With mTASK, we obtain for a neutral palladium-on-silicon antisite (next to 1 Ir, 4 Ni and 4 Pd) in tetragonal IrPdNi2Si2 [P4mm] (24-atom cell) a DOS within ~0.4 eV of E_F of 0.584 states/eV per atom. With HSE, we obtain for a neutral silver vacancy in cubic Cs2ScAgF6 [Fm-3m] (40-atom cell) a theoretical largest gap near E_F of 5.602 eV, a theoretical occupied-unoccupied gap of 0.000 eV, a net spin magnetisation per cell of 1 μ_B and a largest local spin magnetic moment μ_spin of 0.248 μ_B. Calculations on A15 Ta3Si [Pm-3n] with GGA-PBEsol yield an isotropic Poisson ratio (VRH) of 0.317, a longitudinal sound velocity v_l (polycrystalline) of 4.754 km/s, a transverse sound velocity v_t of the polycrystalline aggregate of 2.458 km/s and a Debye temperature Θ_D from the average sound velocity of 323.1 K. With HSE, we obtain for LiNb3O8 [P21/c] a theoretical VBM–CBM gap of 4.62 eV. Measurements on it find a band gap of 3.89 eV (powder, optical absorption edge).